Computed values

YBiNb2O8 [C2] / the Bethe-Salpeter equation (on r²SCAN's bands) / binding energy of the lowest singlet exciton by the Bethe-Salpeter equation 0.490 eV / height of the first bright exciton above the lowest singlet 0.000 meV / total oscillator strength of the first bright exciton 1.96 per nm³ / best-polarised oscillator strength of the first bright exciton 5.9 per nm³ / height of the lowest singlet exciton above the lowest triplet 97.1 meV
příbramite (copper antimony diselenide) [Pnma] / DFT-HSE06 / calculated least direct gap 1.30 eV
Li3ScGeO5 [P1] / r²SCAN+rVV10 / net moment 0.0 μB/atom
calcium thiocyanate (Ca(SCN)2) [C2/c] / r²SCAN+rVV10 / lowest optical vibration at Γ 81 cm⁻¹ / highest vibration at Γ, with the longitudinal shift 2128 cm⁻¹
Sc2Fe12P7 [Pm] / DFT-r2SCAN / net moment 0.4 μB/atom
NaTi3N4 [C2/m] / DFT-PBEsol / rise of pressure for each kelvin at fixed volume and 300 K by PBEsol 7.48 MPa/K
CaPtH5 [Immm] / DFT-r2SCAN / density 5.98 g/cm³ / cohesive energy 3.29 eV/atom / states at Fermi level 0.037 per eV per atom
CuAlGeSiAs4 [I-4] / DFT-r2SCAN / density 4.72 g/cm³ / energy above competing phases 2 meV/atom / cohesive energy 3.66 eV/atom
BaHf2GeS6 [Pmc21] / DFT-r2SCAN / volume 24 Å³/atom
calcium metaniobate (CaNb2O6) [P-3] / an optimally tuned hybrid with spin-orbit coupling / calculated band gap 6.2 eV
CeCoSi2 [Cmcm] / DFT-PBEsol / phonon-limited resistivity at 300 K along the best direction 22.84 μΩ cm / ratio of the highest to the lowest resistivity by direction 3.52 / phonon-limited resistivity at 77 K by Ziman's formula 4.49 μΩ cm / rise of the phonon-limited resistivity with temperature at 300 K 0.38 % per K / Drude lifetime of the electrons at 300 K 17.9 fs / plasma energy in PBEsol 2.87 eV
Mg2Ti3B2O4 [R-3m] / DFT-HSE06 / volume 9 Å³/atom
palladium triphosphide (PdP3) [Im-3] / PBEsol, at 300 K with vibrations / volume at 300 K with vibrations by PBEsol 16.83 Å³ per atom
Ag2GeS3 [Cmc2_1] / a switching path (energies and Berry phases in r²SCAN+rVV10) / ideal switching field 33.8 MV/cm
AuSbTe [C2/m] / DFT-r2SCAN / states at Fermi level 0.292 per eV per atom
potassium calcium fluoride fluoroperovskite [Pm-3m] / r²SCAN+rVV10 / energy of formation -3.7 eV/atom
CsNaLi3Cl5 [Pm] / DFT-PBEsol / static permittivity 7
YSBr [Pmmn] / DFT-r2SCAN / density-of-states mass of the electrons 1.32 mₑ / electron mass in the lightest direction 0.62 mₑ / electron mass in the heaviest direction 1.73 mₑ / electrons' distance to the next band at their edge 0.40 eV / density-of-states mass of the holes 1.33 mₑ / hole mass in the lightest direction 0.28 mₑ
RbZr2Pd2As3 [P-4m2] / r²SCAN+rVV10 / density 6.18 g/cm³ / cohesive energy 4.70 eV/atom / states at Fermi level 0.113 per eV per atom
RbCd(CO3)F [P-6] / DFT-r2SCAN / volume 15 Å³/atom; vs observed: RbCd(CO3)F (P-6c2): volume 15.23 Å³/atom (293 K, diffraction)
sodium hexafluorohafnate (Na2HfF6) [P-31m], gap: HSE06, wavelength: 589, thickness: 500 / r²SCAN with independent particles and HSE06's gap, where absorption reaches 1 per μm / photon energy at which absorption reaches 1 per μm 9.83 eV
Ra2GaPN4 [I-4] / DFT-HSE06 / calculated band gap 3.7 eV
SrAuAl [P213] / DFT-r2SCAN / net moment 0.0 μB/atom
ArAs2 [P6_3/mmc] / DD-r²SCANH with spin-orbit coupling / calculated band gap 2.6 eV